DFT results

[r2SCAN+rVV10] WZrSe4 in P3m1, no. 156: ρ_calc = 7.051 g/cm^3, average nearest-neighbor distance = 2.615 Å, unit-cell edge length a = 3.580 Å, c-axis lattice parameter = 12.54 Å, mean bond length between the Zr site and its 6 nearest neighbours = 2.653 Å
[revPBE+D3(BJ)] CdHgSSe in R3m, no. 160, uniaxial [0001] strain of -1.5%: softest optical mode frequency at q = 0 (negative if unstable) = 17.56 1/cm
[DFT-PBEsol] MgGeO3 in C2/m, no. 12, -1% biaxial strain parallel to (001): effective mass of electrons = 0.34 m_e
[DFT (LDA)] Al2TeSe in R3m, no. 160 (remark: doubtful): effective mass of electrons = 0.37 m_e
[SevenNet-0+D3(BJ) (machine-learned potential)] TiSiO4 in P-6m2, no. 187 (remark: without LO-TO splitting): maximum zone-center phonon frequency (no LO-TO splitting) = 1192 1/cm
[SevenNet-0 (machine-learned potential)] HfTiO4 in P-4m2, no. 115: formation energy per atom = -3.21 eV/atom; vs expt.: HfTiO4 (orthorhombic alpha-PbO2 type, disordered, Pbcn): formation enthalpy -2034 kJ/mol (powder, 298 K, oxide-melt solution calorimetry with tabulated oxide enthalpies)
[SevenNet-0 (machine-learned potential)] Hg2STe in Cm, no. 8: formation energy per atom = -0.14 eV/atom
[DFT-PBE] SrNi2As2 in P4/nmm, no. 129: electronic DOS in a window of about ±0.2 eV centered on the Fermi energy = 0.636 states/eV per atom